Simulation summary

As measured, FePd (P4/mmm) has a = 2.73, c = 3.73 Å (L1_0, small primitive tetragonal cell).
Task: estimate the PBEsol result for L10 iron palladium.
Answer: crystallographic density Dx 10.24 g/cc, mean distance to the closest neighbouring atom 2.643 angstrom, a 2.663 angstrom, unit-cell parameter c 3.710 angstrom and shortest interatomic distance involving Pd 2.643 angstrom

In experiments on HfTiO4 (Pbcn), the density is 7.21 g/cm³.
Task: estimate the PBEsol result for HfTiO4 (I41/a).
Answer: crystallographic density Dx 7.704 g/cc, mean distance to the closest neighbouring atom 1.893 angstrom, a 4.924 angstrom, unit-cell parameter c 10.32 angstrom and ⟨d⟩ from the Ti site to its 4 NNs 1.847 angstrom

When Fe (Im-3m) is measured, the density is 7.9 g/cm³ (α bcc) and a = 2.866 Å (α).
Task: estimate the PBEsol result for bcc iron (Im-3m, No. 229).
Answer: crystallographic density Dx 8.552 g/cc, mean distance to the closest neighbouring atom 2.415 angstrom, a 2.789 angstrom and ⟨d⟩ from the Fe site to its 8 NNs 2.415 angstrom

As measured, SnP (hexagonal) has a density of 4.98 g/cm³ (298 K).
Task: estimate the PBEsol result for SnP (P-6m2).
Answer: crystallographic density Dx 5.910 g/cc, mean distance to the closest neighbouring atom 2.776 angstrom, a 3.703 angstrom, unit-cell parameter c 3.542 angstrom and shortest interatomic distance involving Sn 2.776 angstrom

Task: estimate the rev-vdW-DF2 result for V2SSeTe2 (P3m1).
Answer: crystallographic density Dx 6.030 g/cc, mean distance to the closest neighbouring atom 2.556 angstrom, a 3.377 angstrom, unit-cell parameter c 13.05 angstrom and ⟨d⟩ from the V site to its 6 NNs 2.569 angstrom

Q: What does PBE give for LiAgFe2O4 (P2/m)?
A: The crystallographic density Dx is 4.925 g/cc, the mean distance to the closest neighbouring atom is 1.975 angstrom, the a is 5.318 angstrom, the unit-cell edge length b is 3.059 angstrom, the unit-cell parameter c is 6.291 angstrom and the β (conventional cell) is 106.9 deg.

Q: What does PBE+D3(BJ) give for ZrWSe3Te (P3m1)?
A: The crystallographic density Dx is 7.817 g/cc, the mean distance to the closest neighbouring atom is 2.648 angstrom, the a is 3.434 angstrom, the unit-cell parameter c is 13.30 angstrom and the ⟨d⟩ from the Zr site to its 6 NNs is 2.781 angstrom.

As measured, GaP (cubic -43m, F-43m) has a density of 4130 kg/m³.
Task: estimate the PBE result for gallium phosphide (GaP) (I-4m2, No. 119).
Answer: crystallographic density Dx 5.001 g/cc, mean distance to the closest neighbouring atom 2.553 angstrom, a 4.916 angstrom, unit-cell parameter c 2.767 angstrom and shortest interatomic distance involving Ga 2.553 angstrom

Task: estimate the PBEsol result for Ti₄Co₇Ge₆ (titanium cobalt germanide) (Im-3m, No. 229).
Answer: crystallographic density Dx 7.960 g/cc, mean distance to the closest neighbouring atom 2.439 angstrom, a 7.570 angstrom and ⟨d⟩ from the Ti site to its 12 NNs 2.697 angstrom

Q: What does PBEsol give for HfZr3Si4 (Pmmm)?
A: The crystallographic density Dx is 6.743 g/cc, the mean distance to the closest neighbouring atom is 2.727 angstrom, the a is 3.877 angstrom, the unit-cell edge length b is 4.663 angstrom, the unit-cell parameter c is 7.689 angstrom and the ⟨d⟩ from the Zr site to its 12 NNs is 2.929 angstrom.

Q: What does r2SCAN give for LaPb₂NbO₆ (lanthanum lead niobium oxide) (Pmm2, No. 25)?
A: The crystallographic density Dx is 7.061 g/cc, the mean distance to the closest neighbouring atom is 2.083 angstrom, the a is 3.980 angstrom, the unit-cell edge length b is 8.000 angstrom, the unit-cell parameter c is 5.482 angstrom and the ⟨d⟩ from the La site to its 6 NNs is 2.482 angstrom.

Task: estimate the PBEsol result for the Pt-Cu compound PtCu₅ (C2/m, No. 12).
Answer: crystallographic density Dx 11.74 g/cc, mean distance to the closest neighbouring atom 2.513 angstrom, a 13.05 angstrom, unit-cell edge length b 2.669 angstrom, unit-cell parameter c 4.365 angstrom and β (conventional cell) 107.4 deg

Q: What does PBE+D3(BJ) give for Sn₄S₅Se₃ (Pm, No. 6)?
A: The crystallographic density Dx is 5.091 g/cc, the mean distance to the closest neighbouring atom is 2.621 angstrom, the a is 6.456 angstrom, the unit-cell edge length b is 3.734 angstrom, the unit-cell parameter c is 11.80 angstrom and the β (conventional cell) is 90.25 deg.

Task: estimate the PBE result for Li7BiO6 (R3).
Answer: crystallographic density Dx 4.132 g/cc, mean distance to the closest neighbouring atom 1.950 angstrom, a 5.679 angstrom, unit-cell parameter c 15.26 angstrom and ⟨d⟩ from the Bi site to its 6 NNs 2.149 angstrom

Q: What does PBE give for the Al-In compound Al₃In (Pm-3m, No. 221)?
A: The crystallographic density Dx is 4.238 g/cc, the mean distance to the closest neighbouring atom is 3.004 angstrom, the a is 4.249 angstrom and the ⟨d⟩ from the In site to its 12 NNs is 3.004 angstrom.

When unstrained Ni3Al (Pm-3m) is measured, the density is 7.5 g/cm³.
Q: What does PBEsol give for L12 trinickel aluminide (+1.6% uniaxial strain along [001])?
A: The crystallographic density Dx is 7.709 g/cc, the mean distance to the closest neighbouring atom is 2.473 angstrom, the smallest first-neighbour distance of aluminum is 2.473 angstrom, the longest Al bond length in the first coordination shell is 2.501 angstrom and the mean strain normal to the load axis is -0.602 %.

Q: What does PBE give for RuNiSi2 (Pmn21)?
A: The crystallographic density Dx is 6.869 g/cc, the mean distance to the closest neighbouring atom is 2.355 angstrom, the a is 3.053 angstrom, the unit-cell edge length b is 5.468 angstrom, the unit-cell parameter c is 6.253 angstrom and the ⟨d⟩ from the Si site to its 8 NNs is 2.473 angstrom.

Task: estimate the LDA result for the Fe-Co-Pd compound Fe₃CoPd₈ (P2/m, No. 10).
Answer: crystallographic density Dx 11.25 g/cc, mean distance to the closest neighbouring atom 2.599 angstrom, a 5.319 angstrom, unit-cell edge length b 3.750 angstrom, unit-cell parameter c 8.404 angstrom and β (conventional cell) 108.3 deg

Task: estimate the PBE result for magnesium hafnate (MgHfO₃) (C2/m, No. 12).
Answer: crystallographic density Dx 6.370 g/cc, mean distance to the closest neighbouring atom 1.966 angstrom, a 13.01 angstrom, unit-cell edge length b 3.367 angstrom, unit-cell parameter c 6.136 angstrom and β (conventional cell) 103.3 deg

Task: estimate the PBEsol result for the Re-Pb compound Re₂Pb (I4/mmm, No. 139).
Answer: crystallographic density Dx 17.68 g/cc, mean distance to the closest neighbouring atom 2.701 angstrom, a 2.996 angstrom, unit-cell parameter c 12.13 angstrom and ⟨d⟩ from the Pb site to its 14 NNs 3.186 angstrom

Experimentally, LiAsO3 (R-3) has a = 4.808, c = 14.21 Å (diffraction). Experimentally, LiAsO3 (C2/c) has a density of 3.66 g/cm³ (single crystal, pycnometry).
Task: estimate the r2SCAN result for ilmenite-type lithium metaarsenate (R-3, No. 148).
Answer: crystallographic density Dx 4.543 g/cc, mean distance to the closest neighbouring atom 1.855 angstrom, a 4.815 angstrom, unit-cell parameter c 14.19 angstrom and ⟨d⟩ from the As site to its 6 NNs 1.838 angstrom

Q: What does r2SCAN give for Y₃ScP₄ (yttrium scandium phosphide) (Pm-3m, No. 221)?
A: The crystallographic density Dx is 4.113 g/cc, the mean distance to the closest neighbouring atom is 2.801 angstrom, the a is 5.603 angstrom and the ⟨d⟩ from the Sc site to its 6 NNs is 2.801 angstrom.

Q: What does PBEsol give for the Fe-Pd compound Fe₂Pd (I4/mmm, No. 139)?
A: The crystallographic density Dx is 9.560 g/cc, the mean distance to the closest neighbouring atom is 2.577 angstrom, the a is 2.599 angstrom, the unit-cell parameter c is 11.22 angstrom and the ⟨d⟩ from the Pd site to its 12 NNs is 2.633 angstrom.

Task: estimate the PBE result for HfSnO4 (P-421m).
Answer: crystallographic density Dx 7.879 g/cc, mean distance to the closest neighbouring atom 2.090 angstrom, a 4.845 angstrom, unit-cell parameter c 6.485 angstrom and ⟨d⟩ from the Sn site to its 6 NNs 2.100 angstrom